Simulation summary

Compound; Space group; expt.; Method; Cell volume per atom [Å³/atom]
Ta₈SbSe; No. 131; -; DFT (r2SCAN); 17.9
cesium osmium arsenide (CsOs₂As₂); No. 139; -; DFT (r2SCAN); 24.1
yttrium gallium sulfide (Y₄GaS₃); No. 139; -; r2SCAN+rVV10; 22.1
barium tungsten nitride (Ba₄WN₄); No. 15; -; DFT (r2SCAN); 22.6
Ta2CBi2; R-3m; -; r2SCAN+rVV10; 20.7
MoO3; I23; MoO3 (Pnma): volume 12.68 Å³/atom (diffraction); hybrid DFT (HSE06); 13.9
ZrGa₂ intermetallic; No. 65; volume 17.69 Å³/atom (diffraction); DFT (r2SCAN); 17.7
ZrMo3O8; P-3m1; -; DFT (r2SCAN); 11.6
zirconium molybdenum oxide (Zr₃₄Mo₂O₃₇); No. 38; -; DFT (r2SCAN); 12.7
Ti2AuC; P4/nmm; -; DFT (LDA); 13.1
CaAg3Nb11O30; R3; -; DFT (r2SCAN); 12.1
Y3InAs2Te2; R-3m; -; DFT (r2SCAN); 28.5
Zr3P; P42/n; -; DFT (r2SCAN); 19.7
Bi₃Sb₂Br₅F₁₀; No. 12; -; r2SCAN+rVV10; 19.8
Pt₈Ga intermetallic; No. 139; -; DFT (r2SCAN); 15.1
titanium tungsten oxide (TiWO₅); No. 9; -; DFT (r2SCAN); 14.7
Zr₉C₄O₂; No. 165; -; DFT (r2SCAN); 15.1
WRu intermetallic; No. 12; -; DFT (r2SCAN); 14.8
AgW₂S₄I; No. 13; -; r2SCAN+rVV10; 22.1
indium chromium niobium oxide (InCrNbO₇); No. 2; -; r2SCAN+rVV10; 15.8
nickel tin selenide (Ni₂SnSe₃); No. 4; -; DFT (r2SCAN); 18.4
TlMg5Cd2AlSe8; P21/m; -; DFT (r2SCAN); 27.1
LaSiAsO₆; No. 149; -; DFT (r2SCAN); 11.7
silver gallium vanadium oxide (AgGaV₂O₇); No. 5; -; hybrid DFT (HSE06); 12.7
La5NSe4; I4/m; -; DFT (r2SCAN); 26.5
CsMg₃PTe₂; No. 131; -; DFT (r2SCAN); 33.2
CaOsSi2; Cmcm; -; DFT (r2SCAN); 18.6
TiCoGa intermetallic; No. 189; -; DFT (r2SCAN); 13.4
LiMnScWO₆; No. 146; -; DFT (r2SCAN); 10.9
Ag₂CdSiSe₂S₂; No. 5; -; DFT (r2SCAN); 23.9
Pr2Te3O12; P-3m1; -; DFT (r2SCAN); 16.7
TiTa2Si2B4; Immm; -; DFT (r2SCAN); 10.6